Calculated properties

PtCu4 (space group I4/m); EAM (force field); G_VRH 55.79 GPa; polycrystalline Young's modulus (Hill) 149.4 GPa; C11 218.7 GPa; C12 115.5 GPa; C13 134.2 GPa; C33 185.6 GPa
SrCaNI (space group P-3m1); MACE-MPA-0+D3(BJ) (machine-learned potential); G_VRH 31.72 GPa; polycrystalline Young's modulus (Hill) 79.59 GPa; C11 103.0 GPa; C12 37.45 GPa; C13 26.81 GPa; C33 98.95 GPa
ordered ThNBr0.25Cl0.75 (space group I4mm); PET-MAD-S 1.6 (machine-learned potential); G_VRH 41.84 GPa; polycrystalline Young's modulus (Hill) 104.7 GPa; maximum zone-centre vibrational frequency of the computational cell 674.3 1/cm; ThNCl–ThNBr mixing energy (P4/nmm endmembers as reference) 6.559 meV atom⁻¹; Poisson's ratio from the Hill-averaged bulk and shear moduli 0.251; polycrystalline P-wave velocity 3.950 km s⁻¹
Nb2PtSi2 (space group Immm); MACE-MPA-0 (machine-learned potential); G_VRH 98.84 GPa; polycrystalline Young's modulus (Hill) 262.1 GPa; Poisson's ratio from the Hill-averaged bulk and shear moduli 0.326; polycrystalline P-wave velocity 6.328 km s⁻¹; aggregate shear-wave velocity V_S 3.216 km s⁻¹; elastic Debye temperature θ_D 433.3 K
BeCN2 (space group I-4m2); DFT (PBEsol); G_VRH 35.63 GPa; polycrystalline Young's modulus (Hill) 97.53 GPa; C11 212.7 GPa; C12 8.85 GPa; C13 84.82 GPa
ordered Ga0.8Al0.2P0.6As0.4 (space group R3m); GFN1-xTB (tight binding); G_VRH 35.05 GPa; polycrystalline Young's modulus (Hill) 89.07 GPa; C11 118.5 GPa; C12 42.28 GPa; C13 34.17 GPa; C33 124.0 GPa
Au7Cu (space group Fm-3m); MACE-MPA-0 (machine-learned potential); G_VRH 22.23 GPa; polycrystalline Young's modulus (Hill) 63.15 GPa; C11 151.3 GPa; C12 123.6 GPa; C44 30.49 GPa; Poisson's ratio from the Hill-averaged bulk and shear moduli 0.421
Ga2AlIn4P7 (space group Imm2); PET-OMat-S (machine-learned potential); G_VRH 37.51 GPa; polycrystalline Young's modulus (Hill) 94.56 GPa; maximum zone-centre vibrational frequency of the computational cell 417.8 1/cm; Ga2Al5P7–Ga2In5P7 mixing energy (Imm2 endmembers as reference) -2.565 meV atom⁻¹; Poisson's ratio from the Hill-averaged bulk and shear moduli 0.260; empirically estimated Vickers hardness 5.665 GPa
TaIr4Al5 (space group P4/mmm); MACE-MPA-0 (machine-learned potential); G_VRH 99.46 GPa; polycrystalline Young's modulus (Hill) 261.8 GPa; C11 387.6 GPa; C12 170.0 GPa; C13 195.2 GPa; C33 266.8 GPa
InBPSb (space group R3m); MACE-MPA-0+D3(BJ) (machine-learned potential); G_VRH 29.10 GPa; polycrystalline Young's modulus (Hill) 77.20 GPa; C11 121.1 GPa; C12 51.86 GPa; C13 44.93 GPa; C33 142.0 GPa
Y2La2ON3 (space group Pm); SevenNet-l3i5 (machine-learned potential); G_VRH 67.88 GPa; polycrystalline Young's modulus (Hill) 175.4 GPa; Poisson's ratio from the Hill-averaged bulk and shear moduli 0.292; polycrystalline P-wave velocity 5.953 km s⁻¹; aggregate shear-wave velocity V_S 3.226 km s⁻¹; elastic Debye temperature θ_D 422.3 K
CdHg2Be2Te5 (space group R3m); PET-OMAD-S (machine-learned potential); G_VRH 16.47 GPa; polycrystalline Young's modulus (Hill) 44.07 GPa; C11 62.01 GPa; C12 30.99 GPa; C13 33.02 GPa; C33 97.57 GPa
Cs2ScLuS4 (space group P-3m1); DFT (PBEsol); G_VRH 29.79 GPa; polycrystalline Young's modulus (Hill) 74.31 GPa; C11 85.70 GPa; C12 28.78 GPa; C13 27.20 GPa
WPt3Cu2 (space group P4/mmm); EAM (force field) (remark: doubtful: it relaxed to a cell whose proportions differ from the given one's by over 8%); G_VRH 50.96 GPa; polycrystalline Young's modulus (Hill) 140.5 GPa; C11 298.4 GPa; C12 111.4 GPa; C13 172.3 GPa; C33 220.0 GPa
AgGaP2Se5S (space group P1); rVV10; G_VRH 13.35 GPa; polycrystalline Young's modulus (Hill) 34.92 GPa; maximum zone-centre vibrational frequency of the computational cell 490.4 1/cm; AgGaP2S6–AgGaP2Se6 mixing energy (C2 endmembers as reference) 1.553 meV atom⁻¹; Poisson's ratio from the Hill-averaged bulk and shear moduli 0.308
Sc2Ir3Ga (space group R-3m); PET-OMat-S (machine-learned potential); G_VRH 73.95 GPa; polycrystalline Young's modulus (Hill) 195.3 GPa; C11 307.9 GPa; C12 111.8 GPa; C13 119.1 GPa; C33 313.0 GPa
tellurium (Te) (space group P3_121); PET-OMAD-S (machine-learned potential); G_VRH 26.37 GPa; polycrystalline Young's modulus (Hill) 62.60 GPa; C11 50.37 GPa; C12 11.01 GPa; C13 28.44 GPa; C33 87.61 GPa; vs measured: shear modulus = 16 GPa (trigonal), Young's modulus = 41.2 GPa (291 K), C11 = 32.8 GPa (trigonal, adiabatic), C12 = 9 GPa (single crystal, 293 K, ultrasonic), C13 = 25.7 GPa (single crystal), C33 = 71.7 GPa (single crystal)
ordered GaAs0.5Sb0.5 (space group R-3m); PET-OMAD-S (machine-learned potential); G_VRH 22.49 GPa; polycrystalline Young's modulus (Hill) 60.51 GPa; C11 103.7 GPa; C12 45.96 GPa; C13 52.10 GPa; C33 81.44 GPa
ordered MgHf0.5Zr0.5N2 (space group P2/m); PET-OMat-S (machine-learned potential); G_VRH 123.3 GPa; polycrystalline Young's modulus (Hill) 299.3 GPa; Poisson's ratio from the Hill-averaged bulk and shear moduli 0.214; polycrystalline P-wave velocity 7.077 km s⁻¹; aggregate shear-wave velocity V_S 4.268 km s⁻¹; elastic Debye temperature θ_D 622.8 K
Ga4AlBN6 (space group R3); PET-OMAD-S (machine-learned potential); G_VRH 122.1 GPa; polycrystalline Young's modulus (Hill) 305.8 GPa; C11 382.4 GPa; C12 140.4 GPa; C13 100.9 GPa; C33 401.3 GPa
AlB4N5 (space group I-4m2); GFN1-xTB (tight binding); G_VRH 222.5 GPa; polycrystalline Young's modulus (Hill) 534.2 GPa; C11 669.8 GPa; C12 65.26 GPa; C13 165.0 GPa
Sr2SCl2 (space group R-3m); PET-OMAD-S+D3(BJ) (machine-learned potential); G_VRH 14.79 GPa; polycrystalline Young's modulus (Hill) 37.81 GPa; C11 65.33 GPa; C12 20.41 GPa; C13 19.09 GPa; C33 29.00 GPa
Zr2NiAl (space group Pmm2); PET-OMat-S (machine-learned potential); G_VRH 17.36 GPa; polycrystalline Young's modulus (Hill) 49.35 GPa; Poisson's ratio from the Hill-averaged bulk and shear moduli 0.421; polycrystalline P-wave velocity 4.545 km s⁻¹; aggregate shear-wave velocity V_S 1.678 km s⁻¹; elastic Debye temperature θ_D 216.2 K
In3GaAl2As6 (space group P3m1); DFT (PBEsol); G_VRH 30.64 GPa; polycrystalline Young's modulus (Hill) 78.84 GPa; C11 105.2 GPa; C12 44.72 GPa; C13 31.82 GPa; C33 126.6 GPa